First-principles data

When the lead zirconium titanium oxide Pb3ZrTi2O9 (P4mm, tetragonal) is calculated with HSEsol, the calculated largest gap near EF is 3.135 eV and the calculated ε(lowest unoccupied) − ε(highest occupied) is 3.135 eV. When a (110) slab of niobium tantalum carbide NbTaC2 (P4/mmm, tetragonal) (4.5 Å thick layer) is calculated with PBE, the DOS near EF (about ±0.2 eV) is 0.403 states/eV per atom. We ran PBE+D3(BJ) on an atomically thin sheet of SbVS4 (P2/m, monoclinic) (2-layer) (remark: doubtful) and found that its DOS near EF (about ±0.2 eV) is 0.334 states/eV per atom. When the (11-20) surface of SrAl2Si2 (P-3m1) (10.4 Å film) is calculated with r2SCAN (remark: doubtful: it includes the strain energy of another functional's geometry), the surface energy γ is 0.9 J m⁻². When antifluorite Na2Se is calculated with LDA, the volume per atom is 24 A^3/atom. When Na2Se (Fm-3m) is measured, the volume is 26.31 Å³/atom (diffraction). We ran PET-OMAD-S (machine-learned potential) on a (110) slab of tin germanide SnGe (F-43m, cubic) (10.8-Å-thick slab passivated with hydrogen) and found that its surface energy γ relative to the bulk crystal and gas-phase H2 is 0.422 J m⁻². When an atomically thin sheet of tungsten molybdenum selenide WMoSe4 is calculated with LDA, the calculated electronic band gap is 1.5 eV. We ran r2SCAN on substitutional Ga on the Cd site in wurtzite CdS (P6_3mc, hexagonal) (1 out of 18) and found that its a-axis lattice constant is 4.157 Å, its cell length c is 6.784 Å, its avg. dopant–NN distance (4 neighbors) is 2.358 Å and its relative change in volume per atom is -0.351 %. When a neutral N vacancy (site 1 of 6) in In2Ga3AlN6 (P3m1) (48-atom cell) is calculated with PBEsol, the mean outward displacement of first-shell atoms from the defect site is -0.045 Å and the maximum atomic displacement in the host lattice is 0.288 Å. We ran PBE on perovskite HfCaS3 (remark: doubtful: it includes the strain energy of another functional's geometry) and found that its heat of formation is -1.8 eV/atom. When BaSrPt2Sb6 (Amm2) is calculated with r2SCAN, the DOS near EF (about ±0.4 eV) is 0.457 states/eV per atom. When the yttrium scandium gallium nitride Y3Sc2GaN6 (P2/m, monoclinic) is calculated with PBEsol, the calculated electronic band gap is 0.3 eV. When a (11-20) film of HfZr (about 10 Å thick) is calculated with AM05 (remark: doubtful), the DOS near EF (about ±0.2 eV) is 0.887 states/eV per atom. We ran PBEsol on the (11-20) surface of wurtzite ZnTe (P63mc) (10.9 Å film) (remark: doubtful: it includes the strain energy of another functional's geometry) and found that its surface energy γ is 0.3 J m⁻². Measurements on ZnTe (F-43m) find a surface energy of 0.56 J/m² ((110) face, fracture energy, fracture experiments). We ran PBEsol on a neutral H interstitial in tetragonal LiH2N (64 atoms per supercell) and found that its maximum atomic displacement in the host lattice is 0.719 Å. When the vanadium tungsten cobalt silicide VWCo2Si2 (Pmc2_1, orthorhombic) is calculated with PBEsol, the heat of formation is -0.6 eV/atom. When the (100) surface of Cd2HgSSe2 (Imm2) (8.5 Å film) is calculated with PBE+D3 (remark: doubtful: it includes the strain energy of another functional's geometry), the surface energy γ is 0.4 J m⁻². We ran r2SCAN on GeHfO4(10-10) surface (P6_3mc, hexagonal) (5.2 Å thick layer) and found that its nearest-neighbor distance averaged over all atoms is 1.767 Å and its film thickness measured between the outermost atomic centers is 4.605 Å. When the sodium zinc mercury hydride Na2ZnHgH6 (Fm-3m, cubic) is calculated with WC, the heat of formation is 0.0 eV/atom. When a (100) slab of KIn4 intermetallic (I4/mmm, tetragonal) (4.9 Å thick layer) is calculated with r²SCAN+D3(BJ) (remark: doubtful: it includes the strain energy of another functional's geometry), the surface energy γ is 0.5 J m⁻². When 4H-SnS2 (P63mc) is calculated with PBEsol+D3(BJ)+SOC (remark: doubtful: it includes the strain energy of another functional's geometry), the heat of formation is -0.6 eV/atom. Measurements on SnS2 (P-3m1) find a formation enthalpy of -150 kJ/mol (298 K, thermochemical tables). When the (11-20) surface of Zn2SeTe (P3m1) (6.3 Å film) is calculated with HSE06@PBE, the conduction band minimum below the vacuum level is 3.4 eV. We ran PBEsol on substitutional Al on the Sn site in Heusler SnFe2Ti (Fm-3m, cubic) (25% Al doping) and found that its DOS near EF (about ±0.4 eV) is 0.462 states/eV per atom. We ran PBEsol on SnGe3F8 (C2) and found that its heat of formation is -2.1 eV/atom.